Li2Ga2SSe3 (C2, monoclinic); DFT-PBEsol; volume 22 Å3/atom
Zn3CdTe4 (Amm2, orthorhombic); DFT-r2SCAN; volume 32 Å3/atom
Rh3Cd (P6_3/mmc, hexagonal); DFT-HSE06; volume 15 Å3/atom
ScPt2In (P4/mmm, tetragonal); DFT-PBEsol; volume 17 Å3/atom
Co2MnIn (Fm-3m, cubic); DFT (LDA); volume 12 Å3/atom
Sc2SiSe (R-3m, rhombohedral); DFT-r2SCAN; volume 21 Å3/atom
SC16 gallium arsenide; bond-order (force field); volume 21 Å3/atom; vs experiment: GaAs (F-43m): volume = 22.59 Å³/atom (diffraction)
ScNbCr4 (F-43m, cubic); MS-B86bl; volume 14 Å3/atom
Cu3In (P6_3/mmc, hexagonal); DFT-PBEsol; volume 14 Å3/atom
FrPtF6 (R-3m, rhombohedral), +2% isotropic strain within the (0001) plane; DFT-PBEsol (remark: doubtful: two programs disagree under PBEsol); volume 20 Å3/atom
HgBe3S2Se2 (Pmm2); DFT-HSE06; volume 18 Å3/atom
B3AlN3As (Amm2, orthorhombic), at 1.5 GPa; OFR2; volume 9 Å3/atom
CsKLiBi (R3m, rhombohedral); SCAN+rVV10; volume 42 Å3/atom
Pb5Se4Te (C2/m, monoclinic); DFT-PBEsol; volume 29 Å3/atom
AgCa2Br5 (C2/c, monoclinic); DFT-r2SCAN; volume 28 Å3/atom
L10 AuCu, under uniaxial strain of +2% in the [100] direction; AM05; volume 14 Å3/atom; vs experiment: unstrained AuCu (P4/mmm): volume = 14.39 Å³/atom (diffraction)